DFT results

HSEsol run on MnP-type cobalt monophosphide finished: volume = 10.8 Å³/atom [experiment: volume 11.66 Å³/atom (diffraction)]
revPBE run on La4Cu6MnS10 (space group P-1) finished: volume = 20.0 Å³/atom [experiment: volume 19.36 Å³/atom (diffraction)]
r2SCAN+D3 run on ottemannite tin sesquisulfide finished: volume = 23.8 Å³/atom [experiment: volume 23.28 Å³/atom (diffraction)]
vdW-DF2 run on bismuth zinc oxyborate (Bi2ZnB2O7) (space group Pba2) finished: volume = 13.1 Å³/atom [experiment: volume 12.13 Å³/atom (293 K, diffraction)]
vdW-DF3-opt2 run on NaAsS2 (space group P21/c) finished: volume = 22.8 Å³/atom [experiment: volume 23.00 Å³/atom (diffraction)]
LAK run on CaFeSi2O6 (space group C2/c) finished: volume = 11.4 Å³/atom [experiment: volume 11.23 Å³/atom (100 K, diffraction)]
optB86b-vdW run on δ-TiH2 (space group Fm-3m) finished: volume = 7.1 Å³/atom [experiment: volume 7.25 Å³/atom (diffraction)]
LDA run on Rb(H2SeO3)(HSeO3) (space group P212121) finished: volume = 12.4 Å³/atom [experiment: volume 13.74 Å³/atom (diffraction)]
rev-vdW-DF2 run on kagome-staircase nickel orthovanadate finished: volume = 10.5 Å³/atom [experiment: volume 10.70 Å³/atom (299 K, diffraction)]
r2SCAN run on NaInO2 (space group R-3m) finished: volume = 12.4 Å³/atom
MACE-MPA-0 (a learned potential that was trained on PBE), at its own relaxed structure and not DFT's run on Fe3Al2Si4 (space group Cmcm) finished: volume = 12.2 Å³/atom [experiment: volume 12.81 Å³/atom (293 K, diffraction)]
LDA run on perovskite barium zirconium sulfide (space group Pnma) finished: volume = 23.7 Å³/atom